Calculated properties

At the MACE-MPA-0+D3(BJ) (machine-learned potential) level, Hf$_{2}$TiSnS$_{8}$ (space group Cm) (under biaxial strain of +1.5% in the (100) plane) shows a cell volume per atom of 21.4 A^3/atom.
At the r²SCAN level, V$_{3}$BiSb (space group R$\bar{3}$m) (under biaxial strain of -0.5% in the (0001) plane) shows a cell volume per atom of 18.1 A^3/atom.
At the rVV10 level, ZnSiP$_{2}$ (space group P3m1) shows a cell volume per atom of 19.8 A^3/atom.
At the DFT-LDA level, C15 ThRu$_{2}$ shows a cell volume per atom of 17.8 A^3/atom. Experimentally, it has a volume of 18.67 Å³/atom (diffraction).
At the rVV10 level, MgCdPb$_{2}$O$_{4}$ (space group I4mm) shows a cell volume per atom of 18.3 A^3/atom.
At the GGA-PBE level, Cs$_{2}$Pb$_{2}$Br$_{3}$I$_{3}$ (space group Pmmm) shows a cell volume per atom of 48.0 A^3/atom.
According to PBE+D3(BJ), BiSbSTe2 (space group R3m) has a cell volume per atom of 29.6 A^3/atom.
At the SevenNet-0 (machine-learned potential) level, ZrSiO$_{4}$ (space group P6$_{3}$mc) (under biaxial strain of +2% in the (0001) plane) shows a cell volume per atom of 24.3 A^3/atom. In experiments on unstrained ZrSiO4 (I41/amd), the volume is 10.88 Å³/atom (diffraction).